Simulation summary

DFT-PBE predicts that NaInO2 (R-3m) (+2.4% biaxial strain in the (0001) plane, other dimensions held) has a calculated bandgap of 1.71 eV. In experiments on unstrained NaInO2 (rhombohedral delafossite, R-3m), the band gap is 3.9 eV (powder, diffuse reflectance spectroscopy). HSEsol predicts that c-boron phosphide (-1% uniaxial strain along [111]) has a calculated bandgap of 1.82 eV. Experiment gives unstrained BP (zinc blende, F-43m) a band gap of 2.0 eV. revPBE gives In3Ru (P42/mnm) (+1.5% uniaxial strain along [001]) a calculated bandgap of 0.28 eV. HSE06@PBE gives HfS2Se2Zr (P3m1) a calculated bandgap of 1.30 eV. DFT-r2SCAN gives Al2LuO6Y (P4/mmm) (on the lattice of LaYAl2O6) a calculated bandgap of 3.44 eV. DFT-r2SCAN gives LiPbSi (P63/mmc) (on the lattice of LiPbGe) a calculated bandgap of 0.00 eV. GW (G0W0@PBE) gives STe2Y2 (P-6m2) a calculated bandgap of 1.73 eV. DFT (LDA) gives NbSi6VW (P2) a calculated bandgap of 0.00 eV. DFT-PBE predicts that a two-dimensional crystal of BiSbSe3 (+2.4% biaxial strain in its plane) has a calculated bandgap of 0.45 eV. DFT-PBEsol gives Ba4Mg2In2Si3Ge (Fmm2) (+0.5% uniaxial strain along [001]) a calculated bandgap of 0.00 eV. HSE06@PBE gives Ga4SSe7Tl4 (P3m1) (at 2 GPa) (remark: doubtful: the step to a band edge, which was taken from another method's bands, may not hold here) a calculated bandgap of 0.00 eV. DFT (LDA) gives orthorhombic silicon disulfide a calculated bandgap of 2.41 eV. HSE06@PBE gives AlAs4GaIn2 (Cm) a calculated bandgap of 0.95 eV. DFT-PBEsol predicts that C2MnW (Amm2) has a calculated bandgap of 0.00 eV. r²SCAN+rVV10 gives F5In2Na3 (I4/mmm) a calculated bandgap of 1.86 eV. DFT-PBEsol predicts that Pb7S6Se (C2/m) has a calculated bandgap of 0.19 eV.